Simulation summary

- Ca$_9$Sn$_3$O$_2$ (space group P$\bar{3}$m1, trigonal), Sn-site In (site 2 of 2), 1/6 substitution: GGA-PBEsol (remark: doubtful: the moment doesn't fit the electron count, so bands are partly filled on this k-mesh) total spin moment per cell 0.750 μB, maximum local spin moment 0.071 μB
- Y2FeGa6 (space group Fm-3m), (111) surface, 4.9 Å film: r²SCAN magnetization M 0.24 μB per atom
- gallium(III) nitride (space group P4$_2$/mnm, tetragonal), neutral Cu interstitial defect, 32-atom cell, Ga-rich growth conditions: MACE-MPA-0 (machine-learned potential) defect formation enthalpy ΔH$_f$ 3.56 eV
- Y2PdGe (space group P21/m): r²SCAN lattice parameter along the a axis 5.840 Å, unit cell dimension b 4.309 Å, cell length c 7.788 Å, ρ$_{calc}$ 6.439 g/cm3, mean nearest-neighbor separation 2.857 Å, interaxial angle β in the conventional cell 110.1 deg
- ScFe$_4$Si$_2$ (space group P4$_2$/mnm, tetragonal): LDA density of states N(E) averaged over approximately E$_F$ ± 0.4 eV 0.931 states/eV per atom, spin polarisation in the vicinity of the Fermi level -2.18 %, maximum local spin moment 0.822 μB
- scheelite lutetium orthovanadate: HISS calculated widest DOS gap near the Fermi level E$_F$ 5.168 eV, calculated E$_{gap}$ (HOMO-LUMO) 5.168 eV; vs lab value: LuVO4 (I41/amd): band gap = 3.87 eV (luminescence excitation spectra)
- KTeOF$_3$ (space group P2$_1$, monoclinic), Te-site vanadium, 1/4 substitution: TASK calculated widest DOS gap near the Fermi level E$_F$ 2.976 eV, calculated E$_{gap}$ (HOMO-LUMO) 1.896 eV
- Hf$_2$GaN (space group R3m, rhombohedral), (11$\bar{2}$0) face, 6.3-Å-thick slab: r2SCAN+D3(BJ)-ATM density of states N(E) averaged over approximately E$_F$ ± 0.2 eV 0.546 states/eV per atom
- ScIn$_2$Al$_3$N$_6$ (space group Cm, monoclinic), neutral Al on the In site (site 2 of 2), 36 atoms per supercell, pure elements as reference: r²SCAN defect formation enthalpy ΔH$_f$ -3.28 eV
- In2Al3As5 (space group Cm): GGA-PBEsol (remark: without LO-TO splitting) highest phonon wavenumber at q = 0 (without LO–TO splitting) 354 cm⁻¹
- orthorhombic silicon disulfide, S-site Bi, 1/32 substitution: rVV10 total spin moment per cell 1 μB, maximum local spin moment 0.304 μB
- Rh6Zn5B (space group Immm), (001) surface, 12.2 Å film: AM05 (remark: doubtful: it includes the strain energy of another functional's geometry) surface energy 2.09 J m⁻²
- MgS$_2$C$_2$O$_6$F$_6$ (space group R$\bar{3}$, rhombohedral), atomically thin sheet, 1-layer-thick film: rVV10 IP 8.09 eV
- BaCu$_2$In (space group P6$_3$/mmc, hexagonal), (10$\bar{1}$0) face, 3.9-Å-thick slab: r²SCAN surface energy 0.94 J m⁻²
- Na2AcYSe4 (space group P2/m), neutral Ac vacancy, 32-atom cell, from the pure elements: r²SCAN defect formation enthalpy ΔH$_f$ 9.29 eV
- PtAl$_4$Ge (space group P4/mmm, tetragonal): r²SCAN density of states N(E) averaged over approximately E$_F$ ± 0.2 eV 0.202 states/eV per atom